formula  space group  case  functional  result  experimental value
Na2RuTaO6  P2_1/c  -  r2SCAN  maximum local magnetic moment 1.35 μB; energy of the lowest non-ferromagnetic order relative to the ferromagnetic state -173.8 meV per magnetic atom  -
Sr2FeHfO6  I-4c2  -  PBE+U  maximum local magnetic moment 3.21 μB; J_s 0.36 T; energy of the lowest non-ferromagnetic order relative to the ferromagnetic state 1 meV per magnetic atom  -
Bi2Se3  P-3m1  -  HSE06+D3  total magnetic moment per atom 0.00 Bohr magnetons per atom  -
NiPdTe  Pnma  -  r2SCAN  modulus of rigidity 41 GPa; Young's modulus 111 GPa  -
RbUF4  P21/m  -  r2SCAN  total magnetic moment per atom 0.00 Bohr magnetons per atom  -
GdYbLuO4  Pmc2_1  -  r2SCAN  energy relative to competing phases 21 meV atom⁻¹  -
Zr2Be3Zn  P6_3/mmc  -  r2SCAN  ρ 5.46 g/cm^3; energy relative to competing phases 100 meV atom⁻¹; atomization energy per atom 4.21 eV per atom; density of states at the Fermi level 0.44 per eV per atom  -
Sr2CoO3Br  P2_1/m  -  r²SCAN+U+rVV10  formation energy per atom -2.34 eV per atom  -
Ra3Ac2O6  P-3m1  -  r2SCAN  formation energy per atom -3.01 eV per atom  -
NiCoS4  P2_1/c  double counting: fixed, kelvin: 600  PBEsol+DMFT at 600 K with a fixed double counting  magnetic-ion contribution to the states at the poorer edge of the DMFT gap (0 if there is no gap or a wide band sets it) 0.0 %  -
SrCeN2  Pmm2  -  r2SCAN  formation energy per atom -1.33 eV per atom  -
alpha-MoCl3  -  -  r²SCAN+rVV10  ρ 3.63 g/cm^3; atomization energy per atom 3.75 eV per atom  density = 3.74 g/cm³ (α)
KMnRuBr6  P312  -  r²SCAN+U+rVV10  ρ 4.06 g/cm^3; energy relative to competing phases 52 meV atom⁻¹  -
TlPbBi2  P-6m2  -  r2SCAN  formation energy per atom 0.11 eV per atom  -
Cr5VS8  F-43m  -  r2SCAN  formation energy per atom -1.04 eV per atom  -
Gd2MoO6  Ccce  -  r²SCAN+rVV10  total magnetic moment per atom 0.00 Bohr magnetons per atom  -
BaPa2O6  Immm  -  r2SCAN  ρ 8.95 g/cm^3; energy relative to competing phases 82 meV atom⁻¹; atomization energy per atom 7.25 eV per atom  -
MnBr2  C2/m  -  r²SCAN+rVV10  ρ 4.62 g/cm^3; energy relative to competing phases 24 meV atom⁻¹; atomization energy per atom 3.34 eV per atom  MnBr2 (CdI2 type, P-3m1): cohesive energy = 209.4 kcal/mol; MnBr2 (hexagonal, P-3m1): density = 4.38 g/cm³
orthorhombic GeS  -  -  DD-r²SCANH with spin-orbit coupling  lowest direct band-to-band transition energy minus band gap in DD-r2SCANH 0.00 eV  -
KHfO2F  P4/mmm  -  HSE06  formation energy per atom -3.15 eV per atom  -
ScAuCd  P-62m  -  r2SCAN  atomic volume 20.1 A^3/atom  -
PdBi  Pm-3m  -  r2SCAN  ρ 12.38 g/cm^3; energy relative to competing phases 130 meV atom⁻¹; atomization energy per atom 3.36 eV per atom; density of states at the Fermi level 0.40 per eV per atom  PdBi (sobolevskite, P63/mmc): density = 11.88 g/cm³ (X-ray density)
CuCl  Pnnm  -  r²SCAN+rVV10  atomic volume 18.6 A^3/atom  CuCl (P63mc): volume = 21.25 Å³/atom (diffraction)
MnCrF5  C2/c  -  PBE  formation energy per atom -2.50 eV per atom  -
Tl2GaTa3O10  P1  -  r2SCAN  ρ 8.05 g/cm^3; energy relative to competing phases 54 meV atom⁻¹; atomization energy per atom 6.21 eV per atom  -
Cr3HC2O2  P-6m2  -  PBE  atomic volume 8.1 A^3/atom  -
Cs2AgTeCl  P63/mmc  -  HSE06  computed band gap 1.70 eV  -
Gd2Ni2Pb  Cmmm  -  r2SCAN  modulus of rigidity 29 GPa; Young's modulus 77 GPa  -
NaHfMnH6  F-43m  -  PBE  ρ 6.30 g/cm^3; atomization energy per atom 3.06 eV per atom  -
Hg3OCl  I2_13  -  r²SCAN+rVV10  total magnetic moment per atom 0.00 Bohr magnetons per atom  -
Cs3LuBr6  R-3  -  r²SCAN0  formation energy per atom -2.18 eV per atom  -
trigonal GeSb2Te4  -  -  HSE06  computed minimum direct band gap 0.42 eV  -